At the DFT-r2SCAN level, hcp elemental rhodium in P63/mmc (at 12 GPa) shows a density of states within about 0.2 eV of the Fermi level of 1.528 states/eV per atom, a Drude plasma energy (mean over directions) of 8.793 eV, a Drude plasma energy (in the basal plane) of 8.245 eV, a Drude plasma energy (along c) of 9.796 eV, a resistivity times mean free path, ρλ (mean over directions) of 3.596 10⁻¹⁶ Ω m² and a resistivity times mean free path, ρλ (in the basal plane) of 4.416 10⁻¹⁶ Ω m². In the lab, Rh (Fm-3m) shows a product of resistivity and mean free path of 4.5 10⁻¹⁶ Ω m² (film, by Fuchs' model, Fuchs-Sondheimer fit of resistivity against thickness). In the lab, Rh (Fm-3m) at ambient pressure shows a plasma energy of 5.19 eV (from infrared Drude fit, optical) and a plasma energy of 4.16 eV (from infrared Drude fit, optical).
According to DFT-PBEsol, Y2AgO2 in I4/mmm has a density of states within about 0.2 eV of the Fermi level of 0.199 states/eV per atom, a shear modulus (Hill average) of 35.84 GPa, a Young's modulus (Hill average) of 94.08 GPa, an elastic constant C11 of 152.9 GPa, an elastic constant C12 of 72.85 GPa and an elastic constant C13 of 46.87 GPa.
According to PET-OMAD-S+D3(BJ) (machine-learned potential), beryllium zinc oxide (BeZnO2) in I-42d (+1% biaxial strain parallel to (100)) has an energy relative to the unstrained cell of 1.161 meV/atom and a mean in-plane stress, positive in tension of 2.096 GPa.
According to HISS+SOC, magnesium mercury zinc selenide (Mg2HgZn2Se5) in I-4m2 (at 0.5 GPa) has a computed band gap of 2.18 eV.
At the DFT-r2SCAN level, α-elemental boron in R-3m (-2.4% biaxial strain parallel to (0001)) shows a lowest optical phonon at the zone centre (negative if imaginary) of 492.6 cm⁻¹, a mean electronic relative permittivity of 9.120 and a long-wavelength refractive index (mean over directions) of 3.020. In the lab, unstrained B (beta-rhombohedral, R-3m) shows an electronic permittivity of 8.4 (polycrystal, short-wavelength side of the 21 um absorption band). In the lab, unstrained B (β-B, R-3m) shows a refractive index of 3.2 (at 1000 nm).
According to DFT-r2SCAN, the Pt-Li compound Pt3Li2 in P-3m1 has a resistivity times mean free path, ρλ (along c) of 386.7 10⁻¹⁶ Ω m².
According to DFT-PBEsol, the Sr-Ca-Cu compound SrCa2Cu in P4mm (in the unit cell of SrCa2Au) has a resistivity from phonons at 300 K (in the basal plane) of 23.03 μΩ cm, a resistivity from phonons at 300 K (along c) of 20.94 μΩ cm, an electron-phonon coupling constant λ of 0.241 and an electrons' mean free path at 300 K of 10.45 nm.
According to PET-OMAD-S (machine-learned potential), Ti2Se in P4/nmm has a volume of 17.6 Å³/atom. Measurements on Ti2Se (Pnnm) find a volume of 16.46 Å³/atom (diffraction).
According to MS-B86bl, BaScAu2 in P4/mmm has a density of states within about 0.2 eV of the Fermi level of 0.839 states/eV per atom and a mean Fermi velocity of 4.216 10⁵ m/s.
At the HSE03 level, cobalt aluminum silicide (CoAlSi) in P21/m (at 3 GPa) shows a volume of 13.0 Å³/atom.
At the DFT-PBEsol level, ScBi3S6 in R-3 shows a hole mass (harmonic mean over directions) of 0.842 m_e.
According to DFT-r2SCAN, Ge3As4 in Fd-3m has a density of 5.520 g/cm³, a mean distance to the nearest neighbour of 2.521 Å, a lattice constant a of 10.76 Å and a mean distance from the As site to its 4 nearest neighbours of 2.573 Å.
At the DFT-PBEsol level, lanthanum yttrium oxide (La2YO3) in P-3m1 shows a lowest optical phonon at the zone centre (negative if imaginary) of 106.9 cm⁻¹.
According to DFT-r2SCAN, titanium zinc nitride (Ti2ZnN) in C2/m has a lattice constant a of 5.184 Å, a lattice constant b of 2.996 Å, a lattice constant c of 6.876 Å, a density of 5.628 g/cm³, a mean distance to the nearest neighbour of 2.248 Å and a mean distance from Ti to its 3 nearest neighbours of 2.070 Å.
At the DFT-r2SCAN level, wurtzite-stannite Ag2ZnSiS4 (+2% (001) biaxial strain, out-of-plane dimension fixed) shows a static dielectric constant of 9.0.
At the AM05 level, the Au-Ag-Zn compound Au2AgZn in P4/mmm shows a density of states within about 0.2 eV of the Fermi level of 0.264 states/eV per atom and a mean Fermi velocity of 11.52 10⁵ m/s.
At the HSE06+BSE level, BBr3 (boron(III) bromide) in P63/m (at 4 GPa) shows a binding energy of the lowest direct exciton of 1.507 eV and a refractive index at 589 nm with excitons of 2.118.
At the PET-OMat-S (machine-learned potential) level, Cs2 Hg1 Se4 Si1 in I-42m shows an elastic constant C44 of 0.39 GPa, a Poisson's ratio (Hill average) of 0.387, a longitudinal speed of sound in a polycrystal of 2.156 km/s, a transverse speed of sound in a polycrystal of 0.925 km/s and an elastic Debye temperature of 95.82 K.
At the DFT-HSE06 level, Hf2ZrN in Immm shows a lowest optical phonon at the zone centre (negative if imaginary) of 120.9 cm⁻¹.
According to SOGGA, the Mg-In compound Mg7In in Fm-3m has a formation energy of -0.03 eV/atom.
At the PBEsol+DMFT level, YMn2Sn2 in I4/mmm (on the lattice of YMn2Ge2) shows a largest lasting moment of a d shell in the paramagnet of 2.722 μB and a largest instantaneous moment of a d shell of 3.088 μB.
At the DFT-HSE06 level, sodium bismuth fluoride (Na5BiF8) in C2/m (in the unit cell of Ag5BiF8) shows a computed band gap of 6.03 eV.
According to SCAN0, Mg1 O8 Sn1 Sr1 Ti2 in Cm has a computed smallest direct gap of 5.899 eV.
According to DFT (LDA), NiAuPb2 in P-3m1 (-2.4% biaxial strain in the (10-10) plane) has a volume of 20.3 Å³/atom.
According to r²SCAN+D3(BJ), ordered Hg0.6Zn0.4Te in I-4m2 (+1.2% [001] uniaxial strain) has an energy relative to the unstrained cell of 0.419 meV/atom and a uniaxial stress, positive in tension of 0.357 GPa.
According to HSEsol, beryllium zinc sulfide (BeZn3S4) in P-43m (-0.8% [001] uniaxial strain) has a computed band gap of 3.87 eV.
According to DFT-HSE06, the Nb-Cr compound Nb4Cr in R-3m has an elastic constant C33 of 229.5 GPa, an elastic constant C44 of 79.66 GPa, a Poisson's ratio (Hill average) of 0.379, a longitudinal speed of sound in a polycrystal of 5.524 km/s, a transverse speed of sound in a polycrystal of 2.441 km/s and an elastic Debye temperature of 322.0 K.
At the DFT-HSE06 level, Bi1 Br1 Ca4 Te2 in I4/mmm (at 1 GPa) shows a computed band gap of 1.72 eV.
According to DFT-r2SCAN, the Ta-Nb compound Ta5Nb in Cmmm has a computed band gap of 0.00 eV.
At the DFT-HSE06 level, the Pd-Ag compound PdAg in Pm-3m (remark: doubtful) shows a density of states within about 0.2 eV of the Fermi level of 0.169 states/eV per atom.
At the DFT-PBEsol level, Al4P3Sb in R3m (-1.2% uniaxial strain along [0001]) shows a lowest optical phonon at the zone centre (negative if imaginary) of 50.74 cm⁻¹, a mean lattice thermal conductivity at 300 K of 23.00 W/(m K), a lattice thermal conductivity across the c axis at 300 K of 30.15 W/(m K) and a mean lattice thermal conductivity at 300 K with a single isotope of each element of 23.19 W/(m K).
At the DFT-r2SCAN level, the Hf-Ta-Rh compound HfTa3Rh4 in Cm (+1.6% (001) biaxial strain, out-of-plane dimension fixed) shows a density of states within about 0.2 eV of the Fermi level of 0.789 states/eV per atom.